rhombohedral GaInMgO4 [R3m] / WC / theoretical lowest direct bandgap: 2.177 eV
tetragonal Ga3InP6Tl2 [P-4m2] / PBEsol / theoretical lowest direct bandgap: 0.335 eV
8H-carborundum [P63mc], biaxial ε∥ = +1.6%, (10-10) plane / HSE06@PBE / theoretical lowest direct bandgap: 3.835 eV [expt.: unstrained SiC (cubic, F-43m): smallest direct gap = 6.0 eV (300 K)]
GeSi2O6 [C2], +2.4% biaxial strain in the (010) plane / PBE / theoretical lowest direct bandgap: 4.446 eV
trigonal Ga4Se3Te [P3m1] / HSE06@PBE / theoretical lowest direct bandgap: 1.098 eV
rhombohedral AlGaO3 [R3m] / RPBE / theoretical lowest direct bandgap: 2.698 eV [expt.: AlGaO3 (alloy, R-3c): band gap = 6.45 eV (film, XPS energy-loss onset)]
monoclinic Ga3NP2 [Cc], -0.8% axial strain in the [010] direction / HSE06@PBE / theoretical lowest direct bandgap: 1.756 eV
orthorhombic CaSe4Sr3 [Cmmm], -2.4% equibiaxial strain in (001), other strain components zero / r²SCANh / theoretical lowest direct bandgap: 3.043 eV
rhombohedral Ge3N8Sn3 [R-3m] / HSE06@PBE / theoretical lowest direct bandgap: 1.598 eV
cubic ReSTe [F-43m] / PBEsol (remark: doubtful: the gap is so narrow that the bands may be crossed or inverted) / theoretical lowest direct bandgap: 0.678 eV
tetragonal Hf2O8TiZr [P-42m], biaxial ε∥ = -1.5%, (001) plane / HSE06 / theoretical lowest direct bandgap: 5.257 eV
trigonal HfSSe [P3m1], +2% axial strain in the [11-20] direction / GW (G0W0@PBE) / theoretical lowest direct bandgap: 2.383 eV